Relaxed structures from a DFT study of Cd on C's site in Si2CN4 (Aea2)

They can include metastable forms and reference structures, such as a clean host or a free molecule. Learned potentials proposed many of the starting structures, and made any amorphous part.

A periodic cell (11 C, 1 Cd, 48 N and 24 Si atoms, charge -1, net moment 1 μB), relaxed in HSE06 with forces of up to 0.14 eV/Å left:
84
Lattice="10.9346 0 0 5.4673 -6.963 -7.2743 5.4673 6.963 -7.2743" pbc="T T T"
C 16.386 -0.036 -14.354
Cd 11.614 0.156 -13.856
N 19.246 -1.288 -11.957
N 13.839 -1.117 -11.883
C 19.1 -0.1 -11.933
N 18.958 1.093 -11.866
C 13.692 0.077 -11.678
N 13.501 1.241 -11.49
Si 10.425 -2.84 -9.78
N 10.957 -1.227 -9.775
Si 11.384 2.801 -9.769
Si 14.12 4.028 -9.755
Si 13.113 -4.216 -9.738
Si 7.693 -4.091 -9.679
Si 15.838 -2.859 -9.696
C 10.945 -0.029 -9.67
Si 16.894 2.761 -9.708
Si 8.672 4.155 -9.723
N 10.936 1.168 -9.555
N 16.081 -1.208 -9.413
C 16.375 -0.046 -9.435
N 16.673 1.113 -9.403
N 11.607 -3.822 -8.973
N 14.345 -3.302 -8.963
N 8.91 -3.067 -8.973
N 12.878 3.108 -8.968
N 7.447 3.222 -8.957
N 15.617 3.644 -8.97
N 10.173 3.757 -8.961
N 17.121 -3.715 -8.922
N 9.234 -0.793 -7.428
Si 11.422 -4.183 -7.296
Si 14.159 -2.935 -7.297
Si 8.875 -2.464 -7.322
Si 12.99 2.673 -7.315
Si 7.646 2.865 -7.288
Si 15.746 3.958 -7.283
Si 10.358 4.13 -7.289
Si 6.277 -3.657 -7.192
C 8.655 0.238 -7.223
N 10.98 -5.802 -7.057
N 13.653 -1.337 -7.088
C 13.468 -0.156 -7.12
N 13.264 1.024 -7.107
N 10.864 5.728 -7.057
N 8.11 1.277 -6.983
N 5.112 5.478 -6.683
N 6.111 3.071 -6.553
N 6.942 -5.029 -6.462
N 12.963 -3.925 -6.543
N 10.257 -3.18 -6.538
N 15.668 -3.177 -6.531
N 11.508 3.089 -6.528
N 14.248 3.534 -6.548
N 8.821 3.888 -6.537
N 7.476 -2.7 -6.428
Si 7.559 -4.137 -5.061
Si 13.092 -4.244 -4.854
Si 4.849 -2.808 -4.854
Si 6 2.76 -4.87
Si 14.16 4.034 -4.909
Si 10.354 -2.885 -4.845
Si 11.407 2.763 -4.835
Si 8.7 4.218 -4.843
N 10.776 -1.253 -4.552
N 5.01 -1.144 -4.59
C 10.903 -0.061 -4.572
C 5.411 -0.018 -4.609
N 5.796 1.116 -4.569
N 11.034 1.136 -4.531
N 11.575 -3.878 -4.116
N 6.113 -3.69 -4.117
N 8.845 -3.256 -4.144
N 3.343 -3.234 -4.112
N 12.925 3.143 -4.094
N 7.486 3.215 -4.116
N 4.715 3.633 -4.132
N 10.208 3.765 -4.101
C 8.153 -0.094 -2.253
N 7.991 1.099 -2.269
N 8.319 -1.28 -2.184
N 2.857 -1.162 -2.188
C 2.755 0.037 -2.227
N 2.643 1.231 -2.202

A periodic cell (11 C, 1 Cd, 48 N and 24 Si atoms, charge -2), relaxed in HSE06:
84
Lattice="10.9346 0 0 5.4673 -6.963 -7.2743 5.4673 6.963 -7.2743" pbc="T T T"
C 16.403 0.005 -14.348
Cd 10.939 0.002 -13.483
N 13.826 -1.171 -11.835
N 18.965 1.175 -11.834
C 13.744 0.031 -11.73
C 19.068 -0.024 -11.722
N 19.193 -1.204 -11.563
N 13.635 1.213 -11.578
Si 7.747 -4.029 -9.771
Si 10.472 -2.818 -9.771
Si 11.404 2.818 -9.773
Si 14.124 4.036 -9.77
Si 13.166 -4.209 -9.733
Si 15.904 -2.835 -9.695
Si 16.903 2.846 -9.695
Si 8.71 4.214 -9.734
N 11.006 -1.201 -9.618
C 10.939 -0.001 -9.626
N 10.872 1.2 -9.619
N 16.174 -1.174 -9.416
C 16.401 0.006 -9.442
N 16.629 1.186 -9.414
N 11.662 -3.81 -8.973
N 14.392 -3.264 -8.971
N 8.965 -3.079 -8.977
N 12.911 3.077 -8.978
N 7.482 3.271 -8.971
N 10.213 3.808 -8.975
N 17.159 -3.762 -8.948
N 15.649 3.772 -8.948
Si 11.471 -4.151 -7.294
Si 14.21 -2.92 -7.297
Si 8.893 -2.564 -7.33
N 8.996 -0.867 -7.335
N 12.871 0.873 -7.324
Si 12.981 2.57 -7.328
Si 7.663 2.926 -7.297
Si 10.402 4.158 -7.297
Si 6.225 -3.928 -7.216
C 13.346 -0.216 -7.185
C 8.526 0.223 -7.189
Si 15.648 3.934 -7.215
N 10.883 5.769 -7.057
N 10.987 -5.76 -7.041
N 13.787 -1.315 -7.011
N 8.089 1.323 -7.009
N 15.715 -3.186 -6.557
N 6.158 3.191 -6.557
N 13.004 -3.902 -6.541
N 7.564 -3.118 -6.487
N 10.327 -3.123 -6.538
N 11.547 3.135 -6.539
N 14.311 3.124 -6.487
N 8.87 3.909 -6.543
N 6.607 -5.317 -6.35
N 15.267 5.322 -6.349
Si 7.53 -4.278 -5.088
Si 14.347 4.285 -5.086
Si 4.908 -2.806 -4.883
Si 6.032 2.81 -4.884
Si 13.116 -4.174 -4.84
Si 10.35 -2.828 -4.836
Si 11.522 2.842 -4.837
Si 8.755 4.181 -4.842
C 5.471 0.002 -4.663
N 5.174 -1.156 -4.638
N 10.717 -1.175 -4.552
C 10.935 0.008 -4.577
N 5.768 1.161 -4.634
N 11.152 1.192 -4.544
N 8.855 -3.267 -4.15
N 13.016 3.281 -4.15
N 11.603 -3.782 -4.101
N 6.137 -3.713 -4.122
N 3.387 -3.165 -4.125
N 7.553 3.168 -4.125
N 4.804 3.716 -4.121
N 10.268 3.797 -4.103
N 8.219 -1.28 -2.263
C 8.136 -0.088 -2.259
C 2.802 0.092 -2.263
N 2.708 1.284 -2.278
N 2.898 -1.11 -2.199
N 8.05 1.116 -2.205

A periodic cell (11 C, 1 Cd, 48 N and 24 Si atoms, charge +4), relaxed in DD-RSH-CAM:
84
Lattice="10.9346 0 0 5.4673 -6.963 -7.2743 5.4673 6.963 -7.2743" pbc="T T T"
C 16.363 0.05 -14.316
N 10.855 0.008 -14.021
N 19.281 -1.178 -12.033
C 19.117 0.001 -11.966
C 13.656 0.031 -11.891
N 13.44 1.207 -11.924
N 18.972 1.182 -11.882
N 13.855 -1.142 -11.837
Si 7.705 -4.084 -9.683
Si 13.108 -4.129 -9.675
Si 15.829 -2.864 -9.705
Si 10.411 -2.743 -9.682
Si 16.968 2.649 -9.734
Si 11.389 2.874 -9.693
Si 8.663 4.144 -9.68
Si 14.153 4.171 -9.673
N 10.726 -1.108 -9.463
C 10.906 0.07 -9.462
N 16.231 -1.263 -9.413
C 16.396 -0.093 -9.435
N 16.555 1.091 -9.386
N 11.088 1.25 -9.416
N 17.095 -3.801 -8.915
N 11.622 -3.73 -8.927
N 14.368 -3.257 -8.906
N 8.904 -3.15 -8.917
N 7.46 3.165 -8.921
N 12.888 3.329 -8.926
N 15.706 3.646 -8.925
N 10.17 3.857 -8.937
Si 11.465 -4.129 -7.261
Si 6.071 -3.706 -7.254
Si 8.786 -2.76 -7.253
Si 14.144 -2.782 -7.271
Si 7.708 2.793 -7.251
Si 12.986 2.809 -7.294
Si 15.722 3.445 -7.263
Si 10.333 4.226 -7.258
C 13.593 0.017 -7.156
N 13.411 1.197 -7.179
N 13.794 -1.152 -7.096
N 11.114 -5.745 -7.022
N 8.392 -1.162 -6.978
C 8.25 0.019 -7.028
N 8.105 1.198 -7.02
N 10.673 5.843 -7.027
N 5.625 -5.913 -6.849
N 12.969 -3.753 -6.501
N 7.528 -3.697 -6.48
N 10.257 -3.162 -6.49
N 15.674 -3.108 -6.48
N 6.162 3.094 -6.461
N 11.551 3.248 -6.509
N 14.299 3.65 -6.49
N 8.832 3.833 -6.501
Si 11.435 2.853 -4.857
Si 13.135 -4.157 -4.849
Si 7.648 -4.119 -4.798
Si 4.892 -2.759 -4.78
Si 10.397 -2.834 -4.834
Si 8.695 4.183 -4.824
Si 14.176 4.153 -4.823
C 10.967 -0.003 -4.682
N 11.132 1.158 -4.744
Si 5.979 2.811 -4.741
N 10.841 -1.2 -4.45
N 5.224 -1.142 -4.523
C 5.414 0.033 -4.531
N 5.592 1.209 -4.484
N 11.613 -3.799 -4.075
N 6.129 -3.728 -4.085
N 3.381 -3.164 -4.068
N 8.881 -3.15 -4.056
N 7.488 3.213 -4.058
N 12.938 3.206 -4.069
N 10.194 3.725 -4.077
N 4.75 3.809 -4.075
Cd 11.228 -1.265 -2.198
C 2.666 0.033 -2.195
C 8.37 0.029 -2.161
N 7.982 1.133 -2.203
N 2.627 1.205 -2.19
N 2.518 -1.194 -2.143
N 8.888 -1.093 -2.065

A periodic cell (11 C, 1 Cd, 48 N and 24 Si atoms, charge +3, net moment 1 μB), relaxed in DD-RSH-CAM with forces of up to 0.23 eV/Å left:
84
Lattice="10.9346 0 0 5.4673 -6.963 -7.2743 5.4673 6.963 -7.2743" pbc="T T T"
C 16.348 0.066 -14.31
N 19.301 -1.191 -12.048
C 19.128 -0.012 -11.982
C 13.66 0.023 -11.862
N 13.463 1.2 -11.862
N 18.955 1.164 -11.891
N 13.856 -1.153 -11.823
Si 7.699 -4.092 -9.673
Si 13.102 -4.118 -9.662
Si 15.852 -2.856 -9.679
Si 10.399 -2.751 -9.677
Si 16.967 2.684 -9.719
Si 11.393 2.866 -9.688
Si 8.678 4.153 -9.691
Si 14.138 4.17 -9.674
N 10.709 -1.11 -9.487
C 10.884 0.068 -9.472
N 16.218 -1.228 -9.443
C 16.383 -0.059 -9.427
N 11.057 1.248 -9.408
N 16.535 1.13 -9.345
N 17.104 -3.797 -8.925
N 11.618 -3.708 -8.914
N 14.372 -3.253 -8.906
N 8.899 -3.152 -8.905
N 7.473 3.178 -8.92
N 12.9 3.288 -8.919
N 15.713 3.707 -8.921
N 10.183 3.859 -8.931
N 5.62 -6.793 -7.362
Si 14.173 -2.816 -7.257
Si 7.716 2.799 -7.254
Si 12.987 2.778 -7.285
Si 15.731 3.472 -7.264
Si 10.345 4.232 -7.255
Si 11.447 -4.104 -7.249
Si 6.029 -4.003 -7.241
Si 8.744 -2.773 -7.233
N 13.827 -1.178 -7.065
C 13.594 -0.016 -7.121
N 13.374 1.159 -7.14
N 11.053 -5.72 -7.018
N 8.365 -1.161 -6.969
C 8.232 0.019 -7.018
N 8.103 1.203 -7.011
N 10.702 5.849 -7.021
N 5.718 -5.769 -6.869
N 12.96 -3.764 -6.498
N 7.52 -3.742 -6.483
N 15.684 -3.184 -6.489
N 10.252 -3.117 -6.474
N 6.17 3.108 -6.457
N 11.553 3.242 -6.504
N 14.304 3.625 -6.489
N 8.843 3.835 -6.494
Si 13.136 -4.168 -4.847
Si 7.653 -4.136 -4.806
Si 4.908 -2.797 -4.813
Si 10.4 -2.819 -4.805
Si 11.438 2.853 -4.848
Si 14.178 4.137 -4.824
Si 8.704 4.181 -4.811
N 11.129 1.157 -4.731
Si 5.984 2.797 -4.736
N 5.218 -1.162 -4.569
C 5.417 0.01 -4.572
C 10.963 -0.001 -4.618
N 5.602 1.187 -4.523
N 10.828 -1.189 -4.339
N 11.62 -3.8 -4.069
N 6.146 -3.731 -4.071
N 3.397 -3.191 -4.073
N 8.882 -3.162 -4.051
N 7.493 3.208 -4.055
N 12.939 3.207 -4.064
N 10.206 3.733 -4.064
N 4.746 3.786 -4.069
N 2.578 -1.189 -2.185
C 2.709 0.031 -2.228
C 8.261 0.026 -2.151
N 7.92 1.149 -2.18
N 2.656 1.206 -2.212
N 8.723 -1.107 -2.07
Cd 11.165 -1.052 -2.006

A periodic cell (11 C, 1 Cd, 48 N and 24 Si atoms, charge +2), relaxed in DD-RSH-CAM with forces of up to 0.17 eV/Å left:
84
Lattice="10.9346 0 0 5.4673 -6.963 -7.2743 5.4673 6.963 -7.2743" pbc="T T T"
C 16.375 0.001 -14.356
N 10.492 0.583 -13.361
C 13.632 0.018 -11.965
N 13.419 1.192 -12.028
N 13.82 -1.158 -11.902
N 19.29 -1.185 -11.923
C 19.101 -0.011 -11.928
N 18.948 1.171 -11.915
Si 13.125 -4.193 -9.704
Si 7.679 -4.094 -9.724
Si 10.421 -2.814 -9.719
Si 15.807 -2.833 -9.735
Si 16.918 2.712 -9.741
Si 11.409 2.82 -9.719
Si 8.684 4.121 -9.707
Si 14.173 4.106 -9.703
N 10.76 -1.182 -9.49
C 16.455 -0.081 -9.506
C 10.918 -0.001 -9.528
N 16.778 1.059 -9.539
N 11.076 1.18 -9.533
N 16.156 -1.231 -9.421
N 11.626 -3.788 -8.953
N 8.91 -3.196 -8.951
N 12.893 3.236 -8.96
N 15.611 3.505 -8.964
N 10.178 3.768 -8.955
N 17.084 -3.748 -8.938
N 14.348 -3.241 -8.937
N 7.431 3.231 -8.922
Cd 6.43 5.74 -7.976
Si 11.473 -4.167 -7.284
Si 6.046 -3.653 -7.284
Si 8.809 -2.789 -7.29
Si 14.12 -2.756 -7.305
Si 7.657 2.762 -7.269
Si 13.064 2.84 -7.299
Si 15.84 3.897 -7.305
Si 10.348 4.161 -7.284
N 8.451 -1.176 -7.058
N 13.713 -1.15 -7.125
C 8.293 0.001 -7.104
C 13.565 0.032 -7.125
N 8.138 1.176 -7.109
N 13.413 1.21 -7.084
N 10.658 5.8 -7.091
N 11.142 -5.796 -7.035
N 5.425 -5.552 -6.645
N 12.978 -3.773 -6.528
N 7.511 -3.67 -6.52
N 10.259 -3.216 -6.514
N 15.668 -3.007 -6.507
N 6.122 2.985 -6.504
N 11.575 3.221 -6.524
N 8.82 3.804 -6.536
N 14.329 3.752 -6.53
Si 13.108 -4.165 -4.864
Si 11.431 2.81 -4.866
Si 14.18 4.147 -4.862
Si 8.688 4.155 -4.856
Si 7.65 -4.113 -4.844
Si 4.884 -2.757 -4.789
Si 10.398 -2.82 -4.846
Si 5.981 2.775 -4.811
N 10.767 -1.191 -4.601
C 10.934 -0.01 -4.644
N 11.114 1.169 -4.626
C 5.418 0.009 -4.481
N 5.648 1.169 -4.455
N 5.174 -1.158 -4.437
N 6.122 -3.754 -4.123
N 11.608 -3.795 -4.105
N 3.381 -3.202 -4.093
N 8.877 -3.186 -4.105
N 7.486 3.194 -4.089
N 12.938 3.211 -4.102
N 10.195 3.749 -4.111
N 4.753 3.765 -4.111
C 2.74 0.037 -2.28
N 2.76 -1.175 -2.156
C 8.274 -0.035 -2.204
N 8.029 1.131 -2.222
N 2.577 1.203 -2.25
N 8.555 -1.196 -2.133

A periodic cell (11 C, 1 Cd, 48 N and 24 Si atoms), relaxed in DD-RSH-CAM with forces of up to 0.16 eV/Å left:
84
Lattice="10.9346 0 0 5.4673 -6.963 -7.2743 5.4673 6.963 -7.2743" pbc="T T T"
C 16.39 0.007 -14.413
N 10.955 -0.52 -12.09
N 10.874 0.555 -12.108
N 13.892 -1.148 -11.99
C 13.758 0.036 -11.969
C 19.017 -0.021 -11.971
N 18.886 1.163 -11.999
N 19.191 -1.2 -11.915
N 13.581 1.215 -11.919
Si 7.648 -4.147 -9.754
Si 13.115 -4.116 -9.754
Si 8.724 4.128 -9.752
Si 14.202 4.162 -9.753
Si 10.372 -2.806 -9.723
Si 15.865 -2.813 -9.748
Si 11.472 2.827 -9.723
Si 16.914 2.821 -9.749
C 16.389 0.003 -9.556
N 16.189 -1.171 -9.53
N 16.588 1.177 -9.546
N 10.684 -1.159 -9.416
C 10.922 0.011 -9.406
N 11.16 1.18 -9.416
N 17.092 -3.751 -9.005
N 11.617 -3.743 -8.988
N 8.873 -3.213 -8.982
N 14.358 -3.2 -8.989
N 7.487 3.203 -8.989
N 12.97 3.235 -8.981
N 10.225 3.762 -8.988
N 15.689 3.758 -9.004
Si 5.957 -4.284 -7.351
Si 15.889 4.294 -7.351
Si 11.447 -4.132 -7.324
Si 8.685 -2.83 -7.315
Si 14.201 -2.811 -7.318
Si 7.643 2.823 -7.317
Si 13.16 2.844 -7.316
Si 10.397 4.146 -7.323
N 11.13 -5.783 -7.12
N 8.342 -1.184 -7.089
N 13.889 -1.159 -7.106
C 8.148 -0.007 -7.116
C 13.697 0.02 -7.122
N 7.955 1.171 -7.102
N 13.503 1.197 -7.1
N 10.716 5.796 -7.12
N 7.47 -3.798 -6.567
N 12.95 -3.741 -6.568
N 15.691 -3.251 -6.565
N 10.206 -3.205 -6.569
N 11.638 3.215 -6.568
N 6.153 3.262 -6.565
N 8.893 3.756 -6.566
N 14.374 3.812 -6.567
Si 7.674 -4.124 -4.896
Si 13.119 -4.139 -4.905
Si 4.94 -2.83 -4.91
Si 10.398 -2.808 -4.908
Si 5.968 2.844 -4.909
Si 11.448 2.821 -4.905
Si 14.17 4.141 -4.896
Si 8.725 4.154 -4.903
N 5.263 -1.172 -4.71
N 10.776 -1.174 -4.711
C 5.451 0.008 -4.731
C 10.923 0.008 -4.725
N 5.639 1.188 -4.711
N 11.071 1.19 -4.688
N 8.887 -3.153 -4.152
N 12.959 3.168 -4.153
N 6.175 -3.751 -4.116
N 11.622 -3.755 -4.144
N 3.435 -3.226 -4.141
N 7.474 3.239 -4.142
N 4.736 3.771 -4.116
N 10.224 3.771 -4.144
N 2.908 -1.187 -2.269
C 2.721 -0.01 -2.289
C 8.19 0.023 -2.289
N 7.971 1.193 -2.28
N 8.439 -1.144 -2.236
N 2.503 1.162 -2.245
Cd 10.924 0.003 -0.244

A periodic cell (11 C, 1 Cd, 48 N and 24 Si atoms, charge -1, net moment 1 μB), relaxed in DD-RSH-CAM with forces of up to 0.20 eV/Å left:
84
Lattice="10.9346 0 0 5.4673 -6.963 -7.2743 5.4673 6.963 -7.2743" pbc="T T T"
C 16.383 -0.027 -14.368
Cd 11.568 0.143 -13.835
N 19.265 -1.269 -11.981
C 19.098 -0.09 -11.964
N 13.849 -1.139 -11.895
N 18.939 1.094 -11.913
C 13.697 0.052 -11.71
N 13.505 1.208 -11.539
Si 10.429 -2.838 -9.766
N 10.914 -1.213 -9.75
Si 11.389 2.81 -9.753
Si 14.124 4.027 -9.752
Si 13.123 -4.217 -9.721
Si 7.688 -4.094 -9.666
Si 15.842 -2.855 -9.69
C 10.943 -0.022 -9.661
Si 16.896 2.757 -9.707
Si 8.67 4.154 -9.709
N 10.974 1.167 -9.566
N 16.075 -1.198 -9.457
C 16.382 -0.048 -9.48
N 16.696 1.099 -9.457
N 11.625 -3.799 -8.959
N 8.924 -3.105 -8.958
N 12.872 3.146 -8.951
N 15.605 3.603 -8.96
N 17.131 -3.686 -8.903
N 14.357 -3.303 -8.945
N 7.437 3.235 -8.944
N 10.164 3.746 -8.943
N 9.188 -0.816 -7.426
Si 11.44 -4.175 -7.29
Si 14.163 -2.9 -7.289
Si 8.884 -2.49 -7.317
Si 12.992 2.693 -7.307
Si 7.648 2.856 -7.283
Si 15.751 3.912 -7.277
Si 10.352 4.132 -7.277
Si 6.261 -3.653 -7.175
C 13.464 -0.128 -7.15
C 8.63 0.22 -7.244
N 11.041 -5.806 -7.073
N 13.673 -1.297 -7.126
N 13.234 1.038 -7.139
N 10.797 5.75 -7.075
N 8.105 1.266 -7.036
N 5.114 5.44 -6.733
N 12.965 -3.879 -6.529
N 10.265 -3.19 -6.527
N 15.666 -3.133 -6.519
N 6.123 3.056 -6.534
N 11.528 3.131 -6.508
N 14.259 3.518 -6.523
N 8.83 3.852 -6.517
N 6.859 -5.03 -6.425
N 7.5 -2.752 -6.419
Si 7.543 -4.142 -5.054
Si 13.102 -4.227 -4.852
Si 5.998 2.756 -4.852
Si 14.164 4.042 -4.892
Si 10.358 -2.885 -4.838
Si 4.854 -2.799 -4.837
Si 11.414 2.767 -4.827
Si 8.701 4.196 -4.832
N 10.737 -1.238 -4.581
N 5.028 -1.142 -4.561
C 10.905 -0.059 -4.607
C 5.406 -0.016 -4.588
N 5.766 1.118 -4.556
N 11.076 1.126 -4.58
N 11.595 -3.852 -4.103
N 6.115 -3.672 -4.092
N 8.858 -3.28 -4.132
N 3.359 -3.244 -4.09
N 7.485 3.205 -4.099
N 12.922 3.163 -4.076
N 4.72 3.643 -4.119
N 10.201 3.738 -4.084
C 8.174 -0.089 -2.262
N 7.988 1.094 -2.26
N 8.368 -1.264 -2.214
N 2.871 -1.157 -2.206
C 2.732 0.031 -2.232
N 2.58 1.213 -2.201

A periodic cell (11 C, 1 Cd, 48 N and 24 Si atoms, charge -2), relaxed in DD-RSH-CAM:
84
Lattice="10.9346 0 0 5.4673 -6.963 -7.2743 5.4673 6.963 -7.2743" pbc="T T T"
C 16.404 0.004 -14.366
Cd 10.938 0 -13.473
N 13.862 -1.171 -11.864
N 18.937 1.177 -11.865
C 13.754 0.022 -11.773
C 19.056 -0.015 -11.768
N 19.19 -1.187 -11.627
N 13.63 1.196 -11.637
Si 7.738 -4.038 -9.758
Si 10.467 -2.825 -9.764
Si 11.407 2.829 -9.765
Si 14.134 4.045 -9.757
Si 13.171 -4.2 -9.718
Si 15.901 -2.831 -9.693
Si 16.906 2.84 -9.693
Si 8.704 4.206 -9.718
N 10.947 -1.193 -9.627
C 10.938 0.001 -9.631
N 10.929 1.196 -9.628
N 16.161 -1.164 -9.458
C 16.403 0.005 -9.479
N 16.645 1.173 -9.455
N 11.675 -3.783 -8.955
N 14.402 -3.268 -8.953
N 8.975 -3.117 -8.962
N 12.9 3.12 -8.963
N 7.471 3.276 -8.953
N 10.2 3.785 -8.956
N 17.163 -3.725 -8.929
N 15.644 3.734 -8.929
Si 11.485 -4.147 -7.284
Si 14.209 -2.89 -7.29
Si 8.893 -2.594 -7.321
N 8.965 -0.901 -7.335
N 12.904 0.908 -7.331
Si 12.981 2.601 -7.321
Si 7.665 2.898 -7.29
Si 10.388 4.153 -7.285
Si 6.209 -3.896 -7.2
C 13.355 -0.184 -7.212
C 8.517 0.191 -7.213
Si 15.664 3.903 -7.199
N 11.062 -5.774 -7.067
N 13.775 -1.286 -7.066
N 8.1 1.294 -7.066
N 10.81 5.782 -7.076
N 13.003 -3.857 -6.523
N 10.318 -3.154 -6.526
N 7.57 -3.137 -6.474
N 15.709 -3.137 -6.541
N 6.164 3.143 -6.541
N 14.304 3.143 -6.473
N 11.556 3.162 -6.526
N 8.871 3.865 -6.523
N 6.545 -5.28 -6.328
N 15.325 5.286 -6.328
Si 7.511 -4.28 -5.084
Si 14.365 4.287 -5.082
Si 4.904 -2.793 -4.864
Si 6.035 2.798 -4.864
Si 13.118 -4.161 -4.833
Si 10.348 -2.83 -4.83
Si 11.525 2.84 -4.83
Si 8.755 4.168 -4.833
N 10.7 -1.167 -4.593
N 5.16 -1.144 -4.608
C 5.47 0.003 -4.633
C 10.936 0.005 -4.615
N 5.78 1.15 -4.604
N 11.172 1.177 -4.588
N 11.614 -3.757 -4.088
N 6.139 -3.691 -4.107
N 8.864 -3.277 -4.129
N 3.394 -3.174 -4.105
N 7.546 3.179 -4.105
N 13.009 3.288 -4.129
N 4.801 3.696 -4.106
N 10.259 3.767 -4.089
N 8.288 -1.254 -2.262
C 8.161 -0.073 -2.261
C 2.778 0.079 -2.263
N 2.645 1.259 -2.271
N 2.909 -1.114 -2.209
N 8.035 1.12 -2.213

A periodic cell (12 C, 48 N and 24 Si atoms), relaxed in HSE06 with forces of up to 0.19 eV/Å left:
84
Lattice="10.9346 0 0 5.4673 -6.963 -7.2743 5.4673 6.963 -7.2743" pbc="T T T"
C 10.947 -0.022 -14.329
C 16.404 -0.005 -14.298
N 19.308 -1.195 -11.856
C 13.667 -0.017 -11.879
C 19.149 -0.007 -11.889
N 13.497 1.169 -11.865
N 18.992 1.181 -11.873
N 13.835 -1.203 -11.842
Si 13.136 -4.178 -9.682
Si 7.678 -4.147 -9.691
Si 10.414 -2.83 -9.686
Si 15.868 -2.837 -9.679
Si 11.463 2.806 -9.692
Si 16.952 2.793 -9.692
Si 8.737 4.145 -9.687
Si 14.207 4.108 -9.688
C 10.938 -0.013 -9.462
C 16.416 -0.027 -9.457
N 16.659 1.147 -9.468
N 11.088 1.176 -9.45
N 10.789 -1.202 -9.424
N 16.174 -1.201 -9.395
N 11.624 -3.804 -8.935
N 17.099 -3.793 -8.937
N 8.893 -3.177 -8.941
N 14.362 -3.226 -8.932
N 7.517 3.187 -8.933
N 12.977 3.157 -8.943
N 15.719 3.736 -8.936
N 10.249 3.774 -8.939
Si 6.001 -4.163 -7.264
Si 11.469 -4.154 -7.257
Si 8.731 -2.825 -7.263
Si 14.201 -2.828 -7.266
Si 7.686 2.805 -7.263
Si 13.145 2.809 -7.265
Si 10.41 4.138 -7.264
Si 15.884 4.124 -7.268
N 5.627 -5.795 -7.021
N 11.111 -5.782 -6.978
N 8.338 -1.205 -6.986
N 13.821 -1.198 -7.031
C 8.211 -0.012 -7.038
C 13.67 -0.009 -7.041
N 8.084 1.179 -7.039
N 13.518 1.181 -7.001
N 5.332 5.752 -7.041
N 10.762 5.772 -7.018
N 7.516 -3.802 -6.518
N 12.983 -3.787 -6.512
N 10.246 -3.184 -6.514
N 15.717 -3.192 -6.516
N 6.169 3.164 -6.511
N 11.633 3.176 -6.511
N 8.897 3.775 -6.508
N 14.369 3.775 -6.515
Si 7.674 -4.161 -4.845
Si 13.144 -4.154 -4.84
Si 4.936 -2.826 -4.842
Si 10.41 -2.826 -4.838
Si 6.009 2.802 -4.835
Si 11.471 2.81 -4.837
Si 8.737 4.132 -4.832
Si 14.207 4.139 -4.841
N 5.296 -1.195 -4.598
N 10.766 -1.195 -4.571
C 5.472 -0.011 -4.611
C 10.935 -0.008 -4.605
N 5.647 1.175 -4.574
N 11.102 1.179 -4.59
N 6.164 -3.783 -4.092
N 11.631 -3.792 -4.089
N 3.428 -3.192 -4.084
N 8.895 -3.2 -4.092
N 7.521 3.164 -4.08
N 12.986 3.176 -4.091
N 4.788 3.775 -4.091
N 10.251 3.774 -4.082
N 2.91 -1.186 -2.166
C 2.746 0.001 -2.188
C 8.206 -0.036 -2.184
N 8.015 1.147 -2.179
N 2.583 1.188 -2.16
N 8.396 -1.219 -2.139

A periodic cell (11 C, 1 Cd, 48 N and 24 Si atoms, charge +1, net moment 1 μB), relaxed in HSE06 with forces of up to 0.25 eV/Å left:
84
Lattice="10.9346 0 0 5.4673 -6.963 -7.2743 5.4673 6.963 -7.2743" pbc="T T T"
C 16.372 -0.003 -14.332
N 13.645 -1.186 -12.082
N 19.359 -1.18 -11.928
C 13.645 0.017 -11.944
C 19.139 -0.001 -11.915
N 18.94 1.18 -11.859
N 13.561 1.205 -11.844
Si 13.138 -4.165 -9.714
Si 7.662 -4.142 -9.725
Si 10.418 -2.837 -9.725
Si 15.834 -2.795 -9.73
Si 11.451 2.803 -9.711
Si 16.938 2.799 -9.728
Si 8.712 4.131 -9.702
Si 14.203 4.141 -9.689
N 10.75 -1.2 -9.475
N 16.132 -1.172 -9.45
C 10.921 -0.014 -9.488
C 16.384 -0.002 -9.493
N 11.093 1.173 -9.462
N 16.63 1.165 -9.486
N 11.634 -3.79 -8.959
N 17.092 -3.717 -8.966
N 8.91 -3.231 -8.97
N 14.356 -3.208 -8.95
N 12.96 3.185 -8.968
N 15.7 3.703 -8.953
N 10.233 3.778 -8.969
N 7.497 3.168 -8.949
Si 11.478 -4.16 -7.287
Si 6.011 -3.932 -7.29
Si 8.763 -2.86 -7.299
Si 14.166 -2.789 -7.288
Si 7.691 2.708 -7.3
Si 13.116 2.826 -7.294
Si 15.923 3.971 -7.268
Si 10.375 4.146 -7.296
N 15.236 -5.961 -7.173
N 5.437 -5.699 -7.063
N 13.752 -1.178 -7.063
C 8.271 -0.067 -7.099
C 13.607 0.011 -7.072
N 8.23 1.128 -7.12
N 11.115 -5.787 -7.036
N 8.32 -1.262 -7.03
N 13.451 1.197 -7.032
N 10.674 5.783 -7.026
Cd 6.269 6.064 -6.799
N 8.852 3.757 -6.556
N 7.526 -3.825 -6.534
N 12.985 -3.786 -6.531
N 10.256 -3.2 -6.531
N 15.706 -3.069 -6.522
N 6.144 2.888 -6.536
N 11.611 3.213 -6.539
N 14.371 3.756 -6.541
Si 13.123 -4.151 -4.858
Si 10.405 -2.791 -4.864
Si 11.449 2.845 -4.869
Si 8.7 4.133 -4.889
Si 14.212 4.139 -4.872
Si 7.679 -4.122 -4.836
Si 4.92 -2.809 -4.823
Si 6.002 2.73 -4.828
N 10.772 -1.156 -4.641
C 10.916 0.034 -4.64
N 11.059 1.225 -4.585
N 5.306 -1.215 -4.476
C 5.472 -0.031 -4.466
N 5.637 1.151 -4.383
N 6.14 -3.82 -4.126
N 11.616 -3.763 -4.114
N 3.408 -3.193 -4.101
N 8.885 -3.143 -4.106
N 7.508 3.178 -4.111
N 12.97 3.197 -4.117
N 4.796 3.766 -4.134
N 10.221 3.832 -4.133
N 8.026 1.163 -2.255
N 2.844 -1.199 -2.157
C 2.67 -0.011 -2.207
C 8.226 -0.015 -2.205
N 2.453 1.168 -2.164
N 8.443 -1.191 -2.102
